We ran r2SCAN on ordered Cd<sub>0.2</sub>Zn<sub>0.8</sub>O (Cmc2<sub>1</sub>) and found that its calculated energy band gap is 0.9 eV.
When nickel(II) pyrovanadate (P2<sub>1</sub>/c) is calculated with r2SCAN+U, the calculated energy band gap is 2.8 eV.
We ran HSE06 on CaSiP2 (I-42d) and found that its calculated energy band gap is 2.0 eV.
When strontium metaniobate (Pnma) is calculated with HSE06, the calculated energy band gap is 4.5 eV. In experiments on SrNb2O6 (P21/c), the band gap is 4.18 eV (powder, UV-vis diffuse reflectance absorption edge).